Computed values

crystal & space group & case & experiment & method & remark & result \\
\hline
2H-MoTe$_2$ & P6$_3$/mmc & Fe atom occupying a Mo lattice site, -2% biaxial strain in the (0001) plane, 1/8 doping & - & rev-vdW-DF2 & - & net spin moment of the cell 2.004 μB; largest spin moment on one atom 1.900 μB \\
Sn$_3$Cd$_2$O$_8$(110) surface & C2/m & d$_{slab}$ = 10.9 Å & - & r²SCAN & - & surface energy 1.17 J/m2 \\
alpha-MoCl$_3$ & C2/m & 2D sheet, 2-layer-thick film & - & LDA & - & net magnetic moment 0.11 μB/atom \\
TaNbW2 & P2/m & neutral Nb-on-W antisite, 32-atom cell, from the pure elements & - & SevenNet-l3i5 (machine-learned potential) & - & formation energy -0.02 eV \\
BiSb$_3$Se$_2$Te$_4$ & Pm & - & - & SevenNet-l3i5+D3(BJ) (machine-learned potential) & - & lowest optical phonon at the zone centre (negative if imaginary) 39.73 cm⁻¹ \\
NbMoPd2Si2 & Pmn21 & - & - & PET-OMat-S (machine-learned potential) & - & shear modulus (Hill average) 78.21 GPa; Young's modulus (Hill average) 206.8 GPa \\
rock-salt SrTe & Fm$\bar{3}$m & Hg atom occupying a Sr lattice site, 1/16 substitution & undoped SrTe (Fm-3m): smallest direct gap = 3.6 eV (optical spectroscopy) & AM05 & - & calculated widest gap near the Fermi level 0.886 eV; calculated gap between filled and empty levels 0.549 eV \\
InP & - & neutral In-on-P antisite, cell size N$_{atoms}$ = 32 & - & GGA-PBE & doubtful: the moment doesn't fit the electron count, so bands are partly filled on this k-mesh & net spin moment of the cell 0.889 μB; largest spin moment on one atom 0.073 μB \\
TaW2MoSe8 & Pmm2 & neutral Ta-on-W antisite (site 1 of 2), 24-atom cell & - & PBE+D3(BJ) & - & density of states within about 0.4 eV of the Fermi level 0.306 states/eV per atom \\
zinc-blende HfC(110) surface & F$\bar{4}$3m & d$_{slab}$ = 3.6 Å & - & LDA & - & electron affinity 3.02 eV \\
NiCoGeSi(100) surface & P2$_1$ & d$_{slab}$ = 4.6 Å & - & GGA-PBEsol & - & density of states within about 0.2 eV of the Fermi level 0.635 states/eV per atom \\
ZnHgCdTe$_3$ & C2 & - & - & MACE-MPA-0 (machine-learned potential) & - & volume 34.4 Å³/atom \\
SnPbSb$_2$(11$\bar{2}$0) surface & R3m & d$_{slab}$ = 8.3 Å & - & GGA-PBEsol & doubtful: it includes the strain energy of another functional's geometry & surface energy 0.35 J/m2 \\
MoCrAlC & P63mc & neutral Cr vacancy, 32-atom cell, from the pure elements & - & PET-OMat-S (machine-learned potential) & - & formation energy 1.53 eV \\
ordered InAs$_{0.5}$Sb$_{0.5}$(11$\bar{2}$0) surface & R3m & d$_{slab}$ = 11.2 Å & - & r²SCAN & doubtful: it includes the strain energy of another functional's geometry & surface energy 0.45 J/m2 \\
Ge(111) surface & - & H-capped slab of thickness 9.9 Å & - & PET-OMAD-S (machine-learned potential) & - & surface energy relative to the bulk and H2 molecules 0.278 J/m² \\
ordered In$_{0.25}$Ga$_{0.75}$S & P3m1 & neutral Ga vacancy (site 1 of 3), cell size N$_{atoms}$ = 32 & - & r2SCAN+D4 & - & net spin moment of the cell 0.937 μB; largest spin moment on one atom 0.083 μB \\
ordered Sn$_{0.5}$Ge$_{0.25}$Si$_{0.25}$(11$\bar{2}$0) surface & R3m & H-capped slab of thickness 4.3 Å & - & RPBE & - & ionization energy 4.86 eV \\
BiSi$_{15}$ & P1 & dopant pair: middle & - & WC & doubtful: it includes the strain energy of another functional's geometry & interaction energy of the pair (negative for attraction) 0.312 eV \\
AlBa$_3$As$_3$ & Cmce & neutral As vacancy (next to 1 Al), cell size N$_{atoms}$ = 28 & - & GGA-PBE & doubtful: the moment doesn't fit the electron count, so bands are partly filled on this k-mesh & net spin moment of the cell 0.561 μB; largest spin moment on one atom 0.016 μB \\
InSe & - & Zn atom occupying an In lattice site in a sheet, 1/24 substitution & - & r²SCAN & - & lattice constant a 4.037 Å; height between the outermost atoms 5.364 Å; mean distance from the doped site to its 4 nearest neighbours 2.530 Å; change in area per atom 0.089 % \\
hexagonal Li$_3$Sb & P6$_3$/mmc & Pb atom occupying a Li lattice site (9-fold site), 1/18 substitution & - & SevenNet-0 (machine-learned potential) & - & substitution energy 1.18 eV \\
ordered Ba$_{0.5}$Sr$_{0.5}$Cu$_2$O$_2$ & I$\bar{4}$m2 & - & - & rSCAN & doubtful: it includes the strain energy of another functional's geometry & formation energy -1.50 eV/atom \\
YF$_3$(010) surface & Pnma & d$_{slab}$ = 3.5 Å & - & PBE0@PBE & - & calculated band gap 9.84 eV \\